When Y2Sc5GaN8 in C222 is calculated with LDA, the calculated direct gap E_g,dir is 0.166 eV.

When CsCl in Fm-3m (on the lattice of RbCl) is calculated with r2SCAN, the calculated direct gap E_g,dir is 5.508 eV. Experiment gives unstrained CsCl (CsCl type, Pm-3m) a band gap of 8.3 eV (mostly low-temperature values).

When Zn2SSe in P3m1 (+2% biaxial strain in the (0001) plane) is calculated with PBE, the calculated direct gap E_g,dir is 1.277 eV.

We ran PBE0@PBE on InAl3N4 in Pm and found that its calculated direct gap E_g,dir is 4.001 eV.

When ZrPtS4 in P2/m (+3% uniaxial strain along [010]) is calculated with HSE03, the calculated direct gap E_g,dir is 1.517 eV.

We ran HSE06@PBE on ZnIn2Se4 in I-4 and found that its calculated direct gap E_g,dir is 1.702 eV. Measurements on it find a smallest direct gap of 1.82 eV (thiogallate, 300 K, optical).

We ran HSE06@PBE on In2SeS in Pmn21 (-0.8% biaxial strain in the (001) plane) and found that its calculated direct gap E_g,dir is 2.206 eV.

When MgAg2SiS4 in I-4 (+4.5% biaxial strain in the (001) plane, other dimensions held) is calculated with LAK, the calculated direct gap E_g,dir is 2.514 eV.

When a sheet of GaTe (+1% uniaxial strain in its plane, at right angles to a shortest lattice vector) is calculated with HSE06, the calculated direct gap E_g,dir is 2.668 eV.

We ran PBE0@PBE on LaLuO3 in P3m1 and found that its calculated direct gap E_g,dir is 7.038 eV. In experiments on LaLuO3 (Pnma), the optical gap is 5.6 eV (at an unstated temperature, on a single crystal).

We ran HSE06@PBE on GeSi5C6 in P3m1 (-4.5% biaxial strain in the (0001) plane, other dimensions held) and found that its calculated direct gap E_g,dir is 4.062 eV.

When Sr2TiSnO6 in P4/mmm is calculated with PBE, the calculated direct gap E_g,dir is 2.267 eV.

When cubic AlP is calculated with PBEsol0, the calculated direct gap E_g,dir is 4.780 eV. In experiments on it, the smallest direct gap is 3.6 eV (298 K).

We ran GW (G₀W₀@PBE) on cubic SrTiO3 in Pm-3m and found that its calculated direct gap E_g,dir is 3.678 eV. Experiment gives SrTiO3 (Pm-3m) a smallest direct gap of 3.77 eV (cubic perovskite, single crystal, 300 K, spectroscopic ellipsometry).

When HgZnSnS4 in I-4 (-4.5% uniaxial strain along [110], other dimensions held) is calculated with PBEsol, the calculated direct gap E_g,dir is 1.039 eV.

When InBN2 in Pmma is calculated with HSE06@PBE, the calculated direct gap E_g,dir is 1.292 eV.

When NaI in Fm-3m is calculated with GW (G₀W₀@PBE), the calculated direct gap E_g,dir is 5.638 eV. Measurements on it find a band gap of 6.0 eV.

We ran PBEsol on MgCdIn4O8 in F-43m (-3% uniaxial strain along [110]) and found that its calculated direct gap E_g,dir is 1.411 eV.

When YSc2GaN4 in R3m is calculated with PBE, the calculated direct gap E_g,dir is 1.504 eV.

When Na3Cl2I in P-3m1 (+0.8% biaxial strain in the (0001) plane) is calculated with MS2, the calculated direct gap E_g,dir is 3.639 eV.

When orthorhombic perovskite BaTiO3 (+1% biaxial strain in the (001) plane, other dimensions held) is calculated with PBE, the calculated direct gap E_g,dir is 2.938 eV. In the lab, unstrained BaTiO3 (P4mm) shows a smallest direct gap of 3.05 eV (298 K, optical absorption).

When Zr3TiO6Se2 in Pm is calculated with PBE, the calculated direct gap E_g,dir is 1.104 eV.

When HfSnO4 in Cmmm (+2.4% biaxial strain in the (001) plane) is calculated with PBE0@PBE, the calculated direct gap E_g,dir is 4.689 eV.

We ran GFN1-xTB (tight binding) on rock-salt SiC in Fm-3m (+3.6% uniaxial strain along [111], other dimensions held) and found that its calculated direct gap E_g,dir is 5.009 eV. Measurements on unstrained SiC (3C, F-43m) find a smallest direct gap of 6.0 eV (298 K).

We ran PBE on β-Si3N4 (started as P63) and found that its calculated direct gap E_g,dir is 4.280 eV. Experimentally, Si3N4 (cubic spinel, Fd-3m) has a band gap of 4.8 eV (powder, soft X-ray absorption and emission spectroscopy).

When cubic PbTiO3 in Pm-3m is calculated with RPBE, the calculated direct gap E_g,dir is 1.714 eV.

When rock-salt BaSe in Fm-3m is calculated with PBE, the calculated direct gap E_g,dir is 2.203 eV. Experiment gives BaSe (Fm-3m) a smallest direct gap of 3.66 eV (NaCl type, single crystal, 2 K, direct gap at X point).

We ran HSE06 on Sr3AsSb in Pm-3m (at 1.5 GPa) and found that its calculated direct gap E_g,dir is 0.904 eV.

We ran HSE06@PBE on InGaO3 in R32 (-1.5% biaxial strain in the (10-10) plane) and found that its calculated direct gap E_g,dir is 3.450 eV. Measurements on unstrained InGaO3 (β-Ga2O3 type, C2/m) find a band gap of 3.3 eV (approximate).

When a sheet of Bi2Te2S (+1.2% uniaxial strain along a shortest lattice vector) is calculated with PW91, the calculated direct gap E_g,dir is 1.131 eV.

We ran HSE06@PBE on RuO4 in C2/c (at 2 GPa) and found that its calculated direct gap E_g,dir is 3.661 eV.

We ran r2SCAN+D3(BJ) on SnO in Pmn21 (+1.5% shear strain between [001] and [100]) and found that its calculated direct gap E_g,dir is 2.184 eV. In experiments on unstrained SnO (P4/nmm), the smallest direct gap is 2.27 eV.